First-principles data

SCAN run on FeGe (space group Pm-3m) finished: computed electronic band gap = 0.00 eV; vs experiment: FeGe (hexagonal kagome (CoSn type), P6/mmm): band gap 0 eV (metallic, no gap)
HSEsol run on KPrS₂ (space group #166) finished: computed electronic band gap = 0.00 eV
GW (G0W0 from r2SCAN) run on YAlCO(112̄0) surface (space group #186), 6.9 Å film finished: computed electronic band gap = 2.84 eV
hybrid DFT (HSE06) run on IrBiO4, (001) film, about 7 Å thick (on the ordered crystal's own axes) finished: computed electronic band gap = 0.00 eV
TASK run on FeSi, (110) film, about 14 Å thick, with Ru for the outermost Fe finished: computed electronic band gap = 0.00 eV
hybrid DFT (HSE06) run on Pd₄Te(1 1 0) surface (space group #114), 7.6 Å film finished: computed electronic band gap = 0.00 eV
hybrid DFT (HSE06) run on ZrO₂ (zirconium dioxide) (space group #125) finished: computed electronic band gap = 5.74 eV; vs experiment: ZrO2 (phase not stated): band gap 5.8 eV (gate oxide)
hybrid DFT (HSE06) run on NaCl-type barium polonide(1 1 0) surface, 7.5 Å film finished: computed electronic band gap = 1.32 eV
SCAN run on Bi2O2Te (space group I4/mmm) finished: computed electronic band gap = 0.00 eV
hybrid DFT (HSE06) run on Ba₃CaW₂O₆F₈ (space group #1) finished: computed electronic band gap = 5.34 eV
HSE12 run on Mg₄Y₅Zn(1 1 0) surface (space group #123), 10.3 Å film finished: computed electronic band gap = 0.00 eV
hybrid DFT (HSE06) run on PdAuIn₂(101̄0) surface (space group #164), 7.3 Å film finished: computed electronic band gap = 0.00 eV
PBEsol+DMFT run on Ni₅Co₆ (space group #12) finished: computed electronic band gap = 0.00 eV
hybrid DFT (HSE06) run on ZrSiGe (space group #6) finished: computed electronic band gap = 0.00 eV
DFT (PBEsol) run on RuNi2Cu2 (space group R-3m), (0001) surface, 10.2 Å film finished: computed electronic band gap = 0.00 eV
DFT (PBEsol) run on In₃Te₂(112̄0) surface (space group #166), 8.6 Å film finished: computed electronic band gap = 0.00 eV